Computed values

CSi7 (space group No. 25) was studied in DFT-r2SCAN (remark: without LO-TO splitting), where its highest optical phonon frequency at Γ equals 700 cm⁻¹.
In the lab, unstrained Al4CO4 (orthorhombic) shows a refractive index of 2.01 (at 589 nm, greatest principal value). aluminum tetraoxycarbide (space group No. 36) (+1% biaxial strain parallel to (001)) was studied in HSE06+BSE, where its BSE refractive index at 589 nm equals 1.909.
In the lab, unstrained GeS2 (phase not stated) shows a band gap of 3.4 eV. germanium disulfide (space group No. 43) (ε_[010] = +0.8%, uniaxial) was studied in DFT-HSE06, where its calculated electronic band gap equals 3.6 eV.
Within optB88-vdW, YLaPdCu (space group F-43m) is found to have a ΔE_f of -0.5 eV per atom.
Measurements on GaAs (F-43m) find a volume of 22.59 Å³/atom (diffraction). Within PBEsol+D3, zinc-blende gallium arsenide (space group No. 216) is found to have a cell volume per atom of 23 Å^3/atom.
TaIrPdNi (space group No. 119) was studied in MACE-MPA-0 (machine-learned potential), where its lowest zone-center optical phonon frequency (negative if imaginary) equals 105.0 cm⁻¹.
Within DFT (LDA), Sr2AgMg (space group No. 38) (constrained to the Sr2AgZn lattice) is found to have a calculated electronic band gap of 0.0 eV.
CaLaRh2 (space group Fm-3m) was studied in mBEEF, where its ΔE_f equals -0.5 eV per atom.
Ca2MgAl3 (space group R-3m) was studied in DFT-HSE06 (remark: without LO-TO splitting), where its highest optical phonon frequency at Γ equals 347 cm⁻¹.
Within DFT-r2SCAN, InAl4Sb4As (space group Cm) is found to have a cell volume per atom of 29 Å^3/atom.
Within MS-B86bl, Pb6S5 (space group No. 12) is found to have a ΔE_f of -0.3 eV per atom.
Ta2TiCo9 (space group No. 164) (-3% biaxial strain parallel to (0001)) was studied in DFT-PBEsol, where its DOS within ~0.4 eV of E_F equals 1.120 states/eV per atom, its strain energy per atom equals 41.07 meV/atom and its mean in-plane stress (negative in compression) equals -20.65 GPa.